Calculated properties

Task: estimate the DFT-LDA result for a nanosheet of 3R-niobium(IV) sulfide (No. 160) (1-layer).
Answer: work function 6.32 eV

Q: What does GGA-PBEsol give for the (11-20) facet of Hf$_{2}$Zr$_{2}$CN$_{3}$ (No. 164) (6.3 Å slab)?
A: The work function is 3.71 eV.

Task: estimate the RPBE result for the (111) facet of Pd (palladium) (20.1 Å slab).
Answer: work function 4.88 eV
As measured, it has a work function of 5.55 eV ((111) face).

Q: What does GGA-PBEsol give for the (001) surface of Al (Fm-3m) (4.0 Å film)?
A: The work function is 4.49 eV.
In experiments on it, the work function is 4.41 eV (fcc, (001) face).

Task: estimate the DFT-LDA result for the (110) facet of MgAg (No. 221) (4.6 Å slab).
Answer: work function 4.01 eV

Q: What does AM05 give for the (11-20) facet of MnNiTe$_{2}$ (No. 166) (3.8 Å slab) (remark: doubtful)?
A: The work function is 4.43 eV.

Q: What does DFT-LDA give for the (110) surface of FeCo2Ni (P4/mmm) (3.5 Å film)?
A: The work function is 4.72 eV.

Task: estimate the PBE+D3(BJ) result for a nanosheet of Td-tungsten(IV) telluride (number of layers: 2).
Answer: work function 4.36 eV
In the lab, WTe2 (Pmn21) shows a work function of 4.9 eV ((001) face, laser ARPES).

Task: estimate the GGA-PBEsol result for the (110) facet of W$_{2}$Mo (No. 67) (3.8 Å slab).
Answer: work function 4.36 eV

Q: What does PBE+rVV10L give for a nanosheet of 1T-Nb$_{2}$CS$_{2}$ (No. 164) (number of layers: 3)?
A: The work function is 5.54 eV.

Q: What does GGA-PBEsol give for the (010) facet of VMo$_{2}$GeSi$_{5}$ (No. 8) (4.5 Å slab)?
A: The work function is 4.59 eV.

Q: What does GGA-PBEsol give for the (101) facet of BaCo$_{2}$As$_{2}$ (No. 139) (7.4 Å slab)?
A: The work function is 3.76 eV.

Task: estimate the PBEsol+D3(BJ) result for the (010) facet of Au$_{3}$In$_{2}$Bi (No. 12) (10.8 Å slab).
Answer: work function 4.19 eV

Q: What does rev-vdW-DF2 give for the (010) facet of Pt$_{2}$SiGe (No. 26) (6.1 Å slab)?
A: The work function is 4.79 eV.

Q: What does GGA-PBEsol give for the (11-20) facet of NbMoN$_{2}$ (No. 187) (4.4 Å slab)?
A: The work function is 4.09 eV.

Task: estimate the GGA-PBE result for a (110) film of RuNiAl2 (about 10 Å thick).
Answer: work function 4.80 eV

Task: estimate the GGA-PBEsol result for the (001) surface of CoWP (Pnma) (10.0 Å film).
Answer: work function 4.39 eV

Task: estimate the GGA-PBEsol result for the (11-20) facet of PdPtSbI (No. 156) (8.5 Å slab).
Answer: work function 4.68 eV

Task: estimate the GGA-PBEsol result for the (100) facet of PtNiSi (No. 119) (3.9 Å slab).
Answer: work function 5.23 eV

Task: estimate the rev-vdW-DF2 result for a nanosheet of ScGe$_{2}$SbS$_{5}$ (No. 156) (number of layers: 2) (remark: doubtful).
Answer: work function 6.61 eV

Task: estimate the GGA-PBE result for the (11-20) surface of SnCSi6 (R3m) (7.5 Å film).
Answer: work function 4.51 eV

Q: What does r²SCAN give for the (11-20) facet of Ta$_{6}$C$_{2}$N (No. 149) (8.1 Å slab)?
A: The work function is 3.72 eV.

Task: estimate the GGA-PBEsol result for the (001) surface of rock-salt ScN (Fm-3m) (15.8 Å film).
Answer: work function 3.66 eV

Task: estimate the GGA-PBEsol result for the (110) facet of B2 VFe (16.1 Å slab).
Answer: work function 4.56 eV